Calculated properties

DFT (PBEsol) predicts that HP3-SiS$_{2}$ (-3% uniaxial deformation along [100]) (remark: without LO-TO splitting) has a maximum zone-center phonon frequency (no LO-TO splitting) of 542 cm^-1. Experimentally, unstrained SiS2 (bulk chain structure of edge-sharing tetrahedra, Ibam) has a highest zone-centre phonon of 630 cm⁻¹ (Raman).

MACE-MPA-0 (machine-learned potential) predicts that Ba$_{4}$GaTaO$_{8}$ (C2/m) (remark: without LO-TO splitting) has a maximum zone-center phonon frequency (no LO-TO splitting) of 677 cm^-1.

PET-OMat-S (machine-learned potential) gives ordered MgS$_{0.2}$Se$_{0.8}$ (R3m) (remark: without LO-TO splitting) a maximum zone-center phonon frequency (no LO-TO splitting) of 363 cm^-1.

DFT (PBEsol) predicts that ilmenite MgSnO$_{3}$ (remark: without LO-TO splitting) has a maximum zone-center phonon frequency (no LO-TO splitting) of 615 cm^-1.